First-principles data

Calculations on Mg3V2O8 (space group Cmce) (ε_biax = -1% in the (001) plane) with HSE06 hybrid DFT yield a volume of 10.9 Å³ per atom.

With DFT (PBEsol), we obtain for CoPtSi2 (space group Pmn21) a lowest optical phonon at the zone centre (negative if imaginary) of 87.39 cm⁻¹, an electron-phonon coupling constant λ of 0.257 and an electrons' mean free path at 300 K of 9.323 nm.

Calculations on TaMoCN (space group Pmn21) (in the unit cell of TaNbCN) with rev-vdW-DF2 yield a density of states within about 0.2 eV of the Fermi level of 0.454 states/eV per atom.

With DFT (PBEsol), we obtain for RbYS2 (space group P63/mmc) (ε_biax = +1.5% in the (10-10) plane) a volume of 26.9 Å³ per atom. In the lab, unstrained RbYS2 (R-3m) shows a volume of 26.95 Å³/atom (302 K, diffraction).

With r2SCAN meta-GGA, we obtain for BaSb2Al2O7 (space group R32) (+2.4% uniaxial strain along [11-20]) a lowest optical phonon at the zone centre (negative if imaginary) of 47.93 cm⁻¹, a mean electronic relative permittivity of 3.245 and a long-wavelength refractive index (mean over directions) of 1.801.

With rev-vdW-DF2, we obtain for CsRbCd2P2 (space group P4mm) (+1.6% biaxial strain in the (001) plane) a volume of 29.6 Å³ per atom.

Calculations on Zn2Cd3SSe4 (space group Imm2) with Stillinger-Weber (force field) (remark: without LO-TO splitting) yield a highest zone-center phonon of 365 cm⁻¹.

Calculations on Cu3TaS2Te2 (space group Cmm2) with PET-OMAD-S (machine-learned potential) yield a formation energy of -0.42 eV per atom.